Formula & Symmetry & Case & Functional & Result & measured \\
\hline
HfTaC2 & P-3m1, no. 164 & - & DFT-r2SCAN & DOS within ~0.2 eV of E_F 0.260 states/eV per atom; mean magnitude of the group velocity on the Fermi surface 6.733 10⁵ m/s; polarization-averaged intraband plasma energy 5.146 eV; unscreened plasma energy in the basal plane 4.994 eV; ω_p ∥ c 5.439 eV; (ρλ)_avg over directions 13.01 10⁻¹⁶ Ω m² & - \\
ε-hafnium dihydride & I4/mmm, no. 139 & - & DFT-r2SCAN & DOS within ~0.2 eV of E_F 0.168 states/eV per atom; mean magnitude of the group velocity on the Fermi surface 5.119 10⁵ m/s; polarization-averaged intraband plasma energy 4.068 eV; unscreened plasma energy in the basal plane 4.045 eV; ω_p ∥ c 4.113 eV; (ρλ)_avg over directions 19.02 10⁻¹⁶ Ω m² & - \\
Ru3Rh & P-6m2, no. 187 & - & PET-OMat-S (machine-learned potential) & incompressibility 282 GPa & - \\
AlBAs2 & P-4m2, no. 115 & - & HSE06@PBE & computed band gap 1.31 eV & - \\
hexagonal hafnium diboride & - & - & DFT-PBEsol & incompressibility 266 GPa & bulk modulus = 282 GPa (powder, radial X-ray diffraction under pressure) \\
KO3Br & R3m, no. 160 & (0001) biaxial strain, ε = +2.4% & DFT-PBEsol & lowest q = 0 optical phonon frequency ν_opt (minus sign if imaginary) 90.07 cm⁻¹ & - \\
WTiN & R3m, no. 160 & - & DFT-r2SCAN & DOS within ~0.2 eV of E_F 0.557 states/eV per atom; mean magnitude of the group velocity on the Fermi surface 4.086 10⁵ m/s; polarization-averaged intraband plasma energy 4.797 eV; unscreened plasma energy in the basal plane 4.766 eV; ω_p ∥ c 4.859 eV; (ρλ)_avg over directions 9.960 10⁻¹⁶ Ω m² & - \\
Mo3Ag & Cmmm & - & DFT-PBEsol & unit-cell edge length a 3.173 Å; lattice parameter b 4.348 Å; lattice parameter c 9.067 Å; ρ_calc 10.51 g cm⁻³; mean nearest-neighbour distance 2.691 Å & - \\
ZrMoC2 & P-6m2, no. 187 & - & DFT-PBEsol & atomic volume 11.2 A^3/atom & - \\
LaZn & Pm-3m, no. 221 & - & revTPSS & atomic volume 24.9 A^3/atom & volume = 26.37 Å³/atom (diffraction) \\
rock-salt NbC & Fm-3m & - & DFT-PBE & incompressibility 302 GPa & bulk modulus = 296 GPa \\
Zn2STe & P3m1 & at 0.5 GPa & DFT (LDA) & electron band mass 0.14 m₀ & - \\